DFT results

When Ti2O3 (R-3c) is measured, the volume is 10.53 Å³/atom (diffraction). r2SCAN+rVV10 gives monoclinic Ti2O3 in C2/m a volume of 10.5 Å^3/atom.

r2SCAN predicts that hexagonal Hf3Nb2Si3 in P63/mcm has a volume of 17.4 Å^3/atom.

Measurements on LiH (Fm-3m) find a volume of 8.16 Å³/atom (diffraction). r2SCAN predicts that LiH in Fm-3m has a volume of 8.0 Å^3/atom.

r2SCAN gives tetragonal Cs2AuH in P4/mmm a volume of 33.6 Å^3/atom.

r2SCAN gives NaAl2TaN4 in R-3m a volume of 11.4 Å^3/atom.

Experimentally, ZnAs2 (P21/c) has a volume of 23.29 Å³/atom (diffraction). r2SCAN+rVV10 gives tetragonal ZnAs2 in I4122 a volume of 21.1 Å^3/atom.

r2SCAN gives cubic LiRu2Si in Fm-3m a volume of 12.0 Å^3/atom.

HSE06 gives orthorhombic PN in Pnma a volume of 15.5 Å^3/atom.